{"formula": "ordered Hg0.25Mg0.75S0.75Te0.25", "sg": "Cm", "xc": "PBE+D3", "remark": "doubtful", "hole mass (harmonic mean over directions) [m_e]": 0.491}
{"formula": "Ge2SbAsTe5", "sg": "P3m1", "case": "+1% biaxial strain in the (0001) plane", "xc": "rev-vdW-DF2", "volume [Å³/atom]": 29.1}
{"formula": "BaMo6S8 Chevrel phase", "case": "+0.8% biaxial strain in the (0001) plane", "xc": "PBEsol", "remark": "doubtful", "density of states within about 0.4 eV of the Fermi level [states/eV per atom]": 0.485}
{"formula": "ordered Al0.75In0.25N", "sg": "Pm-3m", "xc": "PBEsol", "density [g/cm³]": 5.438, "mean distance to the nearest neighbour [Å]": 2.126, "lattice constant a [Å]": 4.252, "mean distance from the In site to its 6 nearest neighbours [Å]": 2.126}
{"formula": "hexagonal WO3", "sg": "P6/mmm", "lab value": "WO3 (phase not stated): Debye temperature 380 K (1 to 55 K, calorimetric, heat capacity)", "xc": "PBE", "elastic constant C33 [GPa]": 569.0, "elastic constant C44 [GPa]": 61.34, "Poisson's ratio (Hill average)": 0.233, "longitudinal speed of sound in a polycrystal [km/s]": 7.223, "transverse speed of sound in a polycrystal [km/s]": 4.260, "elastic Debye temperature [K]": 568.8}
{"formula": "ordered Hf0.5Zr0.5O2", "sg": "P2_1/c", "xc": "SevenNet-l3i5 (machine-learned potential)", "energy relative to the I41/a structure [meV/atom]": -9.66}
{"formula": "ZrTiO4", "sg": "I-4m2", "lab value": "ZrTiO4 (alloy, Pbcn): band gap 3.65 eV (diffuse reflectance at room temperature)", "xc": "GW (G₀W₀@PBEsol)", "theoretical band gap [eV]": 3.81}
{"formula": "colquiriite-type LiCaCrF6", "case": "spins ferromagnetic", "xc": "PBEsol", "energy of formation [eV/atom]": -3.18}
{"formula": "hawleyite (CdS)", "lab value": "volume 24.81 Å³/atom (diffraction)", "xc": "PET-OMat-S+D3(BJ) (machine-learned potential)", "volume [Å³/atom]": 25.2}
{"formula": "ScP", "sg": "Fm-3m", "case": "on the lattice of ScAs", "xc": "PBEsol", "remark": "without LO-TO splitting", "top optical phonon [cm-1]": 264}
{"formula": "Ru2Co2PtAl5", "sg": "P4mm", "xc": "PBE", "density of states within about 0.2 eV of the Fermi level [states/eV per atom]": 0.422, "spin polarisation near the Fermi level [%]": 4.58, "largest spin moment on one atom [μB]": 0.363}
{"formula": "MgCd2CoO4", "sg": "Cm", "case": "-3% uniaxial strain along [001]", "xc": "HSEsol", "largest spin moment on one atom [μB]": 2.433}
{"formula": "TaNb3Co8", "sg": "R3m", "case": "+1.6% uniaxial strain along [0001], other dimensions held", "xc": "PBE", "density of states within about 0.4 eV of the Fermi level [states/eV per atom]": 1.583, "spin polarisation near the Fermi level [%]": -7.08, "largest spin moment on one atom [μB]": 0.309, "energy relative to the unstrained cell [meV/atom]": 3.627, "uniaxial stress, positive in tension [GPa]": 6.109}
{"formula": "Li2PdBr4", "sg": "P4/mmm", "xc": "PBEsol", "density [g/cm³]": 4.196, "mean distance to the nearest neighbour [Å]": 2.595, "lattice constant a [Å]": 6.901, "lattice constant c [Å]": 3.655, "mean distance from the Li site to its 8 nearest neighbours [Å]": 3.049}
{"formula": "SbNbSe4", "case": "sheet", "xc": "RPBE", "density of states within about 0.2 eV of the Fermi level [states/eV per atom]": 0.220}
{"formula": "LaTe3", "sg": "Cmcm", "case": "+1% uniaxial strain along [010]", "xc": "PBE+D3(BJ)", "longest distance from Te to its first shell of neighbours [Å]": 3.400, "mean transverse strain [%]": -0.092}
{"formula": "TiSnSe4", "case": "2D slab, +0.8% biaxial strain in its plane", "xc": "PBEsol", "density of states within about 0.2 eV of the Fermi level [states/eV per atom]": 0.206, "energy relative to the unstrained cell [meV/atom]": 0.862, "mean in-plane stress, positive in tension [N/m]": 0.608}
{"formula": "HfSnSe2Te2", "sg": "Pm", "xc": "rVV10", "density of states within about 0.2 eV of the Fermi level [states/eV per atom]": 0.233}
{"formula": "GeSi2O6", "sg": "C2", "case": "+2.4% uniaxial strain along [100], other dimensions held", "xc": "MACE-MPA-0 (machine-learned potential)", "energy relative to the unstrained cell [meV/atom]": 1.986, "uniaxial stress, positive in tension [GPa]": 1.929}
{"formula": "ScYAlN3", "sg": "P3m1", "xc": "MACE-MPA-0+D3(BJ) (machine-learned potential)", "shear modulus (Hill average) [GPa]": 121.7, "Young's modulus (Hill average) [GPa]": 301.7, "elastic constant C11 [GPa]": 356.9, "elastic constant C12 [GPa]": 131.2, "elastic constant C13 [GPa]": 88.81, "elastic constant C33 [GPa]": 408.3}
{"formula": "Mo4Ag", "sg": "Fmmm", "xc": "PBE", "lattice constant a [Å]": 3.175, "lattice constant b [Å]": 4.425, "lattice constant c [Å]": 23.01, "density [g/cm³]": 10.10, "mean distance to the nearest neighbour [Å]": 2.718, "shortest distance from Mo to its first shell of neighbours [Å]": 2.716}
{"formula": "ordered In0.5Ga0.5As0.5Sb0.5", "sg": "P3m1", "xc": "PET-OMAD-S (machine-learned potential)", "bulk modulus [GPa]": 48}
{"formula": "Si6CSn5", "sg": "Cm", "case": "+2.4% uniaxial strain along [100]", "xc": "PBE", "volume [Å³/atom]": 22.4}
{"formula": "ordered Mg0.5Zn0.5S0.75Se0.25", "sg": "Amm2", "xc": "PBE", "hole mass (harmonic mean over directions) [m_e]": 0.503}